{"formula": "C22H32Te4", "sg": "P-1", "xc": "r2SCAN+D3(BJ)", "D_calc [g/cm³]": 2.252, "mean nearest-neighbor separation [Å]": 1.202, "a-axis length [Å]": 5.897, "b [Å]": 6.935, "c lattice constant [Å]": 15.90, "average nearest-neighbor distance at the 2-coordinate Te site [Å]": 2.099}
{"formula": "rock-salt YSe", "case": "1.5 GPa", "xc": "SevenNet-0 (machine-learned potential)", "remark": "without LO-TO splitting", "highest-frequency Γ mode without LO–TO splitting [cm⁻¹]": 190}
{"formula": "SnCuU", "sg": "P6_3/mmc", "case": "(0001) in-plane biaxial strain of +2%", "xc": "PBEsol", "a-axis length [Å]": 4.941, "c lattice constant [Å]": 5.536, "D_calc [g/cm³]": 11.93, "mean nearest-neighbor separation [Å]": 2.768, "d_min(Cu–first shell) [Å]": 2.768, "maximum first-shell bond length around copper [Å]": 3.171}
{"formula": "SnNBr", "sg": "R-3m", "xc": "LDA", "calculated band gap [eV]": 0.6}
{"formula": "Al3NiPt", "sg": "P3m1", "xc": "MS0", "V/N [A^3/atom]": 15}
{"formula": "perovskite FeTiO3", "sg": "Pnma", "xc": "PBEsol+U", "remark": "not the ground state", "net spin moment [μB per atom]": 0.8}
{"formula": "C3Cl3N3", "sg": "C2/c", "xc": "LDA", "orientationally averaged effective hole mass (harmonic average) [m₀]": 1.646}
{"formula": "ordered SnCd2Se1.5Te1.5", "sg": "Cm", "xc": "PET-OMat-S (machine-learned potential)", "lowest zone-centre optic mode frequency (negative when imaginary) [cm⁻¹]": 14.28}
{"formula": "SeOCl2", "sg": "P2_1/m", "case": "1.5 GPa", "xc": "rev-vdW-DF2", "V/N [A^3/atom]": 22}
{"formula": "fluorite-type In2Au", "xc": "PET-MAD-S 1.6 (machine-learned potential)", "V/N [A^3/atom]": 24, "observed": "volume = 22.91 Å³/atom (diffraction)"}
{"formula": "C38H22", "sg": "P2_1/c", "xc": "rVV10", "orientationally averaged effective hole mass (harmonic average) [m₀]": 2.841}
{"formula": "PbInZn4Si2As8", "sg": "Amm2", "case": "+2% [010] uniaxial strain, lateral dimensions fixed", "xc": "SevenNet-l3i5 (machine-learned potential)", "total energy per atom referenced to zero strain [meV/atom]": 2.498, "uniaxial tensile stress (negative in compression) [GPa]": 1.614}
{"formula": "SiI4", "sg": "I-43m", "xc": "M06-2X", "calculated minimum direct band gap [eV]": 5.678, "median energy of optical transitions [eV]": 10.93}
{"formula": "AuK3Ge4", "sg": "Pmmn", "xc": "LDA", "CBM effective mass [m₀]": 0.58}
{"formula": "C2H4Sb4", "sg": "P2_1/c", "xc": "HSE06+D3(BJ)", "remark": "doubtful: it includes the strain energy of another functional's geometry", "formation energy per atom [eV atom⁻¹]": 0.8}
{"formula": "Cd2PbSSe2", "sg": "P3m1", "xc": "HSE06", "calculated band gap [eV]": 0.8}
{"formula": "OsRbOBr4", "sg": "C2/m", "case": "in the KOsOBr4 lattice", "xc": "rev-vdW-DF2", "calculated band gap [eV]": 0.0}
{"formula": "C8O4S2", "sg": "Pnnm", "case": "in the C8O4Se2 lattice", "xc": "DD-RSH-CAM", "calculated minimum direct band gap [eV]": 3.799}
{"formula": "Ba2N", "sg": "R-3m", "xc": "rVV10", "calculated band gap [eV]": 0.0, "observed": "band gap = 0 eV (metallic, no gap)"}
{"formula": "Lu2S3", "sg": "R-3m", "xc": "HSE06+D3", "calculated band gap [eV]": 3.1, "observed": "Lu2S3 (R-3c): band gap = 3.44 eV (295 K, optical absorption edge)"}
{"formula": "Sc8AsP5Se2", "sg": "Immm", "xc": "SevenNet-l3i5 (machine-learned potential)", "V/N [A^3/atom]": 19}
{"formula": "Re2Y2CSi2", "sg": "C2/m", "xc": "optB88-vdW", "D(E) averaged from about 0.2 eV below to about 0.2 eV above E_F [states/eV per atom]": 0.545}
{"formula": "eitelite MgNa2C2O6", "xc": "r2SCAN", "CBM effective mass [m₀]": 1.22}
{"formula": "Ni2In3", "sg": "P-3m1", "case": "+2.4% uniaxial strain along [0001]", "xc": "PBEsol", "remark": "doubtful", "total energy per atom referenced to zero strain [meV/atom]": 5.185}